First-principles data

compound, symmetry, case, theory, calculated band gap [eV], observed
LiBO2, R3, -, HSE06 hybrid DFT, 6.71, LiBO2 (P21/c): optical gap 7.56 eV (vacuum-UV transmission cutoff)
triclinic Br8 Pd1 Si1, P-1, -, HSE06 hybrid DFT, 1.56, -
tetragonal Cs1 Rh1 Sb1, P4/nmm, -, DFT (PBE), 0.00, -
monoclinic Ba1 Ca2 Cl6, C2/c, -, HSE06 hybrid DFT, 6.35, -
beta-RbSiH3, -, -, HSE06 hybrid DFT, 2.81, -
orthorhombic B6 Mn2 Re1, Cmcm, -, DFT (PBE), 0.00, -
tetragonal ordered BaHf0.5Ti0.5O3, P4mm, -, HSE06 hybrid DFT, 4.05, "BaHf0.5Ti0.5O3 (alloy, amorphous): optical gap 4.6 eV (film, direct allowed transition fit, spectroscopic ellipsometry)"
orthorhombic Fe1 Li2 N2, Ibam, -, HSE06 hybrid DFT, 0.99, -
rhombohedral N4 Sr2 Zn2 Zr1, R-3m, -, HSE06 hybrid DFT, 1.59, -
β-InCl, Cmcm, -, DFT (PBE), 1.68, -
rhombohedral Ca1 O3 Ti1, R3c, -, r2SCAN meta-GGA, 3.23, "Ca1 O3 Ti1 (orthorhombic, Pnma): band gap 3.6 eV"
tetragonal PbWO4, -, start: r²SCAN, GW (G0W0 from r²SCAN), 5.09, band gap 3.9 eV (scheelite)